Calculated properties

Formula & Symmetry & Case & measured & Functional & Result \\
\hline
M'-YTaO4 & P2/c, monoclinic & - & a = 5.109, c = 5.296 Å (powder, synchrotron X-ray diffraction, on the paper's own axes); YTaO4 (M' monoclinic, P2/c): density 7.55 g/cm³ (lightly doped phosphor) & DFT-PBE & cell length a 5.145 Å; lattice constant b 5.536 Å; c-axis lattice parameter 5.333 Å; density 7.347 g cm⁻³; mean nearest-neighbour (NN) spacing 1.987 Å; conventional-cell β 96.45 degrees \\
SnSi3Ge4 & P-43m & -2% biaxial strain in the (001) plane & - & MACE-MPA-0 (machine-learned potential) & volume per atom 22.8 Å³/atom \\
2H-BaMnO3 & P63/mmc & - & volume 13.54 Å³/atom (diffraction) & PET-OMat-S (machine-learned potential) & volume per atom 14.4 Å³/atom \\
SnPb2Ge3 & I-4m2 & +1.5% uniaxial strain along [100] & - & PET-MAD-S 1.6 (machine-learned potential) & E(ε) − E(0) 1.151 meV/atom; σ (uniaxial, tension positive) 0.812 GPa \\
brucite-type H2CdO2 & - & uniaxial strain ∥ [0001]: -1.5% & H2CdO2 (P-3m1): band gap 4.45 eV (nanostructure, 40 nm, optical absorption) & GW (G0W0@PBE) & computed electronic band gap 3.23 eV \\
Sn4Ge3Si3 & R3m & - & - & SevenNet-0 (machine-learned potential) & volume per atom 27.2 Å³/atom \\
ReB2-type WB2 & P63/mmc, hexagonal & - & - & DFT (LDA) & density of states within about 0.2 eV of the Fermi energy 0.124 states/eV per atom \\
B1 LaTe & - & - & bulk modulus 60.6 GPa & DFT-PBE & bulk modulus 55 GPa \\